Task: estimate the HSE12 result for SnGe2SiSe8 (space group P-4).
Answer: computed band gap 3.03 eV

When C4H10N4O2 (P-1) at ambient pressure is measured, the volume is 8.77 Å³/atom (295 K, diffraction).
Task: estimate the rVV10 result for C$_{4}$H$_{10}$N$_{4}$O$_{2}$ (space group P$\bar{1}$) (at 4 GPa) (remark: doubtful: the cell isn't fully relaxed).
Answer: average volume per atom 7.1 A^3/atom

Q: What does r2SCAN meta-GGA give for Sc$_{3}$Au$_{4}$ (space group I4/mmm)?
A: The electronic DOS in a window of about ±0.2 eV centered on the Fermi energy is 0.787 states/eV per atom, the Voigt–Reuss–Hill shear modulus is 42.36 GPa, the isotropic Young's modulus in the Voigt–Reuss–Hill (VRH) scheme is 112.1 GPa, the single-crystal elastic constant C11 is 142.0 GPa, the single-crystal elastic constant C12 is 97.22 GPa and the single-crystal elastic constant C13 is 76.64 GPa.

Q: What does DFT (PBEsol) give for SrCaNI (space group P$\bar{6}$m2) (P3m1 chemical order, 0% hetero-pairs)?
A: The average volume per atom is 24.1 A^3/atom.

Task: estimate the HSEsol result for C$_{2}$Cl$_{2}$FNS (space group P2$_{1}$2$_{1}$2$_{1}$) ((001) in-plane biaxial strain of +2.4%).
Answer: computed min. direct gap 5.175 eV

Task: estimate the DFT (PBEsol) result for Mg5CrNi2O8 (space group P4/mmm).
Answer: magnetic moment per atom 0.41 μ_B/atom

Task: estimate the rVV10 result for C$_{4}$H$_{8}$N$_{12}$Se$_{6}$ (space group P2$_{1}$/c).
Answer: average distance from the Se site to the atoms in its nearest-neighbour shell 1.927 Å

Task: estimate the DFT (PBEsol) result for Pb7SSe4Te2 (space group R-3m) (+0.8% uniaxial strain along [11-20]) (remark: doubtful: the gap is so narrow that the bands may be inverted).
Answer: CBM effective mass 0.11 m_0

Q: What does r2SCAN meta-GGA give for ordered Ge$_{0.8}$Si$_{0.2}$C (space group Cm)?
A: The d$_{min}$(Ge–first shell) is 1.964 Å and the distance from germanium to the furthest atom in its first coordination sphere is 2.024 Å.

Experiment gives YVO4 (I41/amd) a volume of 13.28 Å³/atom (diffraction).
Task: estimate the PET-OMAD-S (machine-learned potential) result for scheelite-type YVO$_{4}$ (space group I4$_{1}$/a).
Answer: average volume per atom 11.6 A^3/atom

When C5H4N2O2 (P21/m) is measured, a = 6.008, b = 6.352, c = 7.483 Å (single crystal, 293 K, single-crystal X-ray diffraction, on the paper's own axes).
Task: estimate the r2SCAN+D3(BJ) result for C5H4N2O2 (space group P21/m) (at 1 GPa).
Answer: length of lattice vector a 5.818 Å, unit-cell edge length b 5.832 Å, unit cell dimension c 7.390 Å, calculated density 1.762 g/cm^3, mean nearest-neighbor separation 1.155 Å and d$_{min}$(C–first shell) 1.077 Å

Task: estimate the PBEsol+DMFT result for BeMnS$_{2}$ (space group I$\bar{4}$2d) (at 4.5 GPa).
Answer: computed band gap 2.87 eV